Simulation summary

Formula & Space group & System & Theory & Remark & Result & experiment \\
\hline
orthorhombic IrCo₂Al₃ & Cmmm & - & DFT (LDA) & doubtful: it includes the strain energy of another functional's geometry & formation energy -0.75 eV per atom & - \\
trigonal Ca₂Ga₂S₅ & P-3m1 & - & HSE06+D3 & - & lowest optical phonon at the zone centre (negative if imaginary) 36.41 cm⁻¹ & - \\
wurtzite GaP & - & - & DFT (PBEsol) & - & shear modulus (Hill average) 52.58 GPa; Young's modulus (Hill average) 130.7 GPa; energy relative to the zinc blende structure 8.72 meV/atom; Poisson's ratio (Hill average) 0.242; Vickers hardness (empirical estimate) 7.940 GPa & GaP (F-43m): shear modulus = 55.3 GPa (isotropic average of measured elastic constants), Young's modulus = 140 GPa, Poisson's ratio = 0.31 (single crystal), Knoop hardness = 8.34 GPa \\
ZrSnSSe3 & P3m1 & at 0.5 GPa & r²SCAN+D3(BJ)-ATM & - & volume 25.0 Å³ per atom & - \\
tetragonal Hg₄SSeTe₂ & I-42m & - & PBEsol0+SOC & - & theoretical smallest direct gap 0.586 eV & - \\
monoclinic Cs₂TlInTe₂ & Pm & 1 + 1 superlattice & AK13 & - & theoretical band gap 2.32 eV & - \\
rhombohedral AgAl₄Si & R-3m & - & DFT (r2SCAN) & - & density of states within about 0.2 eV of the Fermi level 0.263 states/eV per atom; Drude plasma energy (mean over directions) 6.078 eV; Drude plasma energy (in the basal plane) 6.999 eV; Drude plasma energy (along c) 3.585 eV; resistivity times mean free path, ρλ (mean over directions) 14.24 10⁻¹⁶ Ω m²; resistivity times mean free path, ρλ (in the basal plane) 10.98 10⁻¹⁶ Ω m² & - \\
orthorhombic Ga₄AlN₅ & Imm2 & - & DFT (PBEsol) & without LO-TO splitting & highest zone-center phonon 720 cm⁻¹ & - \\
triclinic Cd₆Se₂TeS₃ & P1 & - & DFT (PBEsol) & - & electron effective mass 0.07 electron masses & - \\
rhombohedral Cd₃Hg₂SeTe₄ & R3m & - & DFT (r2SCAN) & - & volume 34.0 Å³ per atom & - \\
alpha-KrF₂ & - & - & HSE06+D3 & - & theoretical smallest direct gap 5.554 eV & - \\
rhombohedral ScInN₂ & R-3m & - & DFT (PBEsol) & - & lowest optical phonon at the zone centre (negative if imaginary) 133.2 cm⁻¹; mean electronic relative permittivity 9.050; long-wavelength refractive index (mean over directions) 3.008; birefringence (extraordinary less ordinary index) -0.087 & - \\
NaTl3Br4 & Cmmm & - & hybrid DFT (HSE06) & - & theoretical band gap 2.74 eV & - \\
WNi3Pd & Cm & - & DFT (PBEsol) & - & volume 12.2 Å³ per atom & - \\
orthorhombic BaAgInGa₂ & Imm2 & - & vdW-DF-cx & - & density of states within about 0.2 eV of the Fermi level 0.387 states/eV per atom & - \\
tetragonal CaZnAsF & P4/nmm & - & PET-MAD-S 1.6 (machine-learned potential) & - & formation energy -2.08 eV per atom & - \\